Simulation summary

Compound & Symmetry & measured & Theory & Remark & net magnetic moment μ [μB/atom] \\
\hline
Cu$_8$In$_2$S$_9$ & P-3m1, #164 & - & r²SCAN & - & 0.0 \\
BiNiRh & Pnma, #62 & - & r²SCAN & - & 0.0 \\
Co$_3$FeO$_6$ & R3, #146 & - & PBE & - & 0.1 \\
Ba4As2O & Aem2 & - & r²SCANh & - & 0.0 \\
BaAl2Ge4 & I4/mmm & - & r²SCAN & - & 0.0 \\
KNaNi$_2$O$_4$ & Cmcm, #63 & - & r²SCAN+U & - & 0.0 \\
BiCs$_2$In & I4$_1$cd, #110 & - & r²SCAN & - & 0.0 \\
BeSiF6 & Imm2 & - & r²SCAN & - & 0.0 \\
Cs$_2$KO$_6$Os & C2/m, #12 & - & r²SCAN & - & 0.0 \\
O$_6$PbPt$_2$ & C2/c, #15 & - & r²SCAN & - & 0.0 \\
CaCd$_2$Ni$_2$Zn & P6/mmm, #191 & - & r²SCAN & - & 0.0 \\
tusionite (B$_2$MnO$_6$Sn) & - & saturation moment per atom 0.502 μB (powder, in a saturating field, 1.8 K, saturation magnetization in fields up to 14 T) & PBE & - & 0.0 \\
AgF$_6$Ta & P4$_2$/mcm, #132 & - & PBE & - & 0.0 \\
braggite (PdPt$_3$S$_4$) & - & - & r²SCAN & - & 0.0 \\
K3AuSe2 & R-3c & - & r²SCAN+rVV10 & - & 0.0 \\
β-Li3N & P63/mmc & - & HSE06 & - & 0.0 \\
Cs$_2$F$_6$MgMn & Fm-3m, #225 & - & r²SCAN+U & the magnetic order is undecided & 0.0 \\
InMoF4 & I41md & - & r²SCAN+U & - & 0.0 \\
Be$_2$F$_{13}$In$_2$Li$_3$ & P312, #149 & - & r²SCAN & - & 0.0 \\
FeLi$_3$O$_6$ & R-3, #148 & - & r²SCAN+U & - & 0.0 \\
Cl$_4$FeRb$_2$ & Fmmm, #69 & - & r²SCAN+U+rVV10 & - & 0.0 \\
Co$_2$PdPt$_2$ & P4$_1$2$_1$2, #92 & - & r²SCAN & - & 1.1 \\
VBr4 & P-43m & - & r²SCAN+U & - & 0.0 \\
BrClPd & R-3, #148 & - & r²SCAN+rVV10 & - & 0.0 \\